Simulation summary

Sc2ZnIn (Fm-3m) | HISS (remark: without LO-TO splitting) | highest-frequency Γ mode without LO–TO splitting: 218 1/cm
C11b Zr2Pd, sheared by +4.5% between the [110] and [001] axes | HSE (remark: without LO-TO splitting) | highest-frequency Γ mode without LO–TO splitting: 236 1/cm
Ga2Al2N3As (Cmm2) | GGA-PBEsol (remark: without LO-TO splitting) | highest-frequency Γ mode without LO–TO splitting: 571 1/cm
La2Ge2Se (R-3m), at 4 GPa | GGA-PBEsol (remark: without LO-TO splitting) | highest-frequency Γ mode without LO–TO splitting: 223 1/cm
Y2PdAg (P4/mmm) | GGA-PBEsol (remark: without LO-TO splitting) | highest-frequency Γ mode without LO–TO splitting: 174 1/cm
SiSe2 (I-42d), at 1.5 GPa | GGA-PBEsol (remark: without LO-TO splitting) | highest-frequency Γ mode without LO–TO splitting: 450 1/cm [expt.: SiSe2 (bulk chain structure of edge-sharing tetrahedra, Ibam) at ambient pressure: highest zone-centre phonon 515 cm⁻¹ (Raman)]
L12 NiAu3 (Pm-3m) | r²SCAN (remark: without LO-TO splitting) | highest-frequency Γ mode without LO–TO splitting: 167 1/cm
gupeiite (Fe3Si), -0.8% strain applied along the [001] axis | PET-OMat-S (machine-learned potential) (remark: without LO-TO splitting) | highest-frequency Γ mode without LO–TO splitting: 339 1/cm
zinc tin telluride (Zn2SnTe4) (I-4) | r²SCAN (remark: without LO-TO splitting) | highest-frequency Γ mode without LO–TO splitting: 196 1/cm
intermetallic Mg2ZrIn (P4/mmm) | GGA-PBEsol (remark: without LO-TO splitting) | highest-frequency Γ mode without LO–TO splitting: 274 1/cm
TiPt2S3Se3 (P3m1) | rVV10 (remark: without LO-TO splitting) | highest-frequency Γ mode without LO–TO splitting: 313 1/cm
intermetallic NiSn2 (Fm-3m) | MACE-MPA-0 (machine-learned potential) (remark: without LO-TO splitting) | highest-frequency Γ mode without LO–TO splitting: 151 1/cm
indium gallium aluminum arsenide (InGaAlAs3) (C222_1) | r²SCAN (remark: without LO-TO splitting) | highest-frequency Γ mode without LO–TO splitting: 362 1/cm
cadmium tin telluride (Cd4SnTe5) (R-3m) | DFT-LDA (remark: without LO-TO splitting) | highest-frequency Γ mode without LO–TO splitting: 148 1/cm
aluminum hafnium niobium oxide (AlHfNbO6) (P-31c) | r²SCAN (remark: without LO-TO splitting) | highest-frequency Γ mode without LO–TO splitting: 741 1/cm
Sr2CAs2ClBr (Cm), -1% strain applied along the [010] axis | SevenNet-0+D3(BJ) (machine-learned potential) (remark: doubtful: it relaxed to a cell whose proportions differ from the given one's by over 8%; without LO-TO splitting) | highest-frequency Γ mode without LO–TO splitting: 1058 1/cm
wurtzite MgSe (P63mc) | r²SCAN (remark: without LO-TO splitting) | highest-frequency Γ mode without LO–TO splitting: 296 1/cm
Ba4PtP (P2/m), +0.5% biaxial strain in the (010) plane | MACE-MPA-0 (machine-learned potential) (remark: without LO-TO splitting) | highest-frequency Γ mode without LO–TO splitting: 186 1/cm
cobalt tin silicide (CoSnSi) (P2_1/m) | GGA-PBEsol (remark: without LO-TO splitting) | highest-frequency Γ mode without LO–TO splitting: 419 1/cm
intermetallic IrPt2Al2 (P-3m1), pressure: 20 GPa | GGA-PBEsol (remark: without LO-TO splitting) | highest-frequency Γ mode without LO–TO splitting: 416 1/cm
spinel CdIn2O4 (Fd-3m), +2% biaxial strain in the (110) plane | r²SCAN (remark: without LO-TO splitting) | highest-frequency Γ mode without LO–TO splitting: 583 1/cm
InAl2PAs2 (I-4m2), -1% strain applied along the [110] axis | GGA-PBEsol (remark: without LO-TO splitting) | highest-frequency Γ mode without LO–TO splitting: 399 1/cm
TaVSi2Sb2 (P4mm) | HSE (remark: without LO-TO splitting) | highest-frequency Γ mode without LO–TO splitting: 402 1/cm
Ir2MnGa (P4/mmm) | GGA-PBEsol (remark: without LO-TO splitting) | highest-frequency Γ mode without LO–TO splitting: 282 1/cm
cubic perovskite SrFeO3 (Pm-3m), biaxial ε∥ = -1.5%, (110) plane | HSE (remark: without LO-TO splitting) | highest-frequency Γ mode without LO–TO splitting: 573 1/cm [expt.: unstrained SrFeO3 (cubic perovskite, Pm-3m): highest zone-centre phonon 559 cm⁻¹ (300 K, far-infrared ellipsometry)]
potassium lithium aluminum hydride (K2LiAlH6) (Fm-3m), biaxial ε∥ = +0.8%, (001) plane | r2SCAN+D3(BJ)-ATM (remark: without LO-TO splitting) | highest-frequency Γ mode without LO–TO splitting: 1530 1/cm
thallium zinc rhodium iodide (TlZnRhI6) (P312), using the TlCdRhI6 cell parameters | HSE (remark: without LO-TO splitting) | highest-frequency Γ mode without LO–TO splitting: 203 1/cm
intermetallic CaPdAu6 (I4/mmm) | PET-MAD-S 1.6 (machine-learned potential) (remark: without LO-TO splitting) | highest-frequency Γ mode without LO–TO splitting: 242 1/cm
strontium sulfide (SrS2) (I4/mcm), pressure: 1.5 GPa | GGA-PBEsol (remark: without LO-TO splitting) | highest-frequency Γ mode without LO–TO splitting: 484 1/cm [expt.: SrS2 (C2/c): highest zone-centre phonon 474 cm⁻¹ (nanostructure, Raman)]
intermetallic Ni5Al3 (Cmmm), (100) plane strained biaxially by +2%, remaining dimensions unchanged | r²SCAN (remark: without LO-TO splitting) | highest-frequency Γ mode without LO–TO splitting: 384 1/cm
CaCuTeF (P4/nmm), biaxial ε∥ = -0.75%, (001) plane | r²SCAN (remark: without LO-TO splitting) | highest-frequency Γ mode without LO–TO splitting: 296 1/cm
lead cadmium sulfide (PbCdS2) (P3m1) | rVV10 (remark: without LO-TO splitting) | highest-frequency Γ mode without LO–TO splitting: 316 1/cm